Simulation summary

| crystal | symmetry | system | functional | unit cell dimension b [angstrom] | lattice parameter c [angstrom] | ρ_calc [g/cc] | average nearest-neighbor distance [angstrom] | ε⊥ (normal to the (001) plane) [%] | experiment |
|---|---|---|---|---|---|---|---|---|---|
| orthorhombic AuCsTe | #51 | -3.6% biaxial strain parallel to (001) | GGA-PBEsol | 5.194 | 7.509 | 6.821 | 2.984 | 3.635 | AuCsTe (Pmma): a = 6.211, b = 5.327, c = 7.172 Å (diffraction, on the paper's own axes) |